First-principles data

In2AlN3 (Cmc2_1), +1.5% (100) biaxial strain by PBEsol => V/N 13.8 A^3/atom
Au2PbP2 (Cmcm) by PBE => V/N 21.6 A^3/atom; vs lab value: volume = 20.64 Å³/atom (diffraction)
NaSc2LiO4 (C2/m) by SevenNet-0 (machine-learned potential) => V/N 11.3 A^3/atom
fcc copper by PBEsol => V/N 11.3 A^3/atom; vs lab value: volume = 11.81 Å³/atom (diffraction)
V7Ru6P8 (P6/m) by PBE => V/N 13.4 A^3/atom
Sn2CSi5 (Cmm2), uniaxial [100] strain of -1% by LDA => V/N 19.8 A^3/atom
Ba4FeNiO8 (Pc) by CHGNet 0.3.0 (machine-learned potential) => V/N 17.7 A^3/atom
MnVP2 (Pmn2_1), uniaxial [100] strain of -1% by PBEsol => V/N 12.0 A^3/atom
MgLu2S4 (Fd-3m), +2.4% biaxial strain in the (001) plane by PBEsol => V/N 23.2 A^3/atom; vs lab value: unstrained MgLu2S4 (Fd-3m): volume = 23.44 Å³/atom (diffraction)
Ga4Al3N3As4 (R3m) by PBE => V/N 18.0 A^3/atom
AlB7N8 (Imm2) by LDA => V/N 8.9 A^3/atom
gallium phosphide (GaP) (R-3m), -0.8% (10-10) biaxial strain by GFN1-xTB (tight binding) => V/N 23.3 A^3/atom; vs lab value: unstrained GaP (F-43m): volume = 20.24 Å³/atom (diffraction)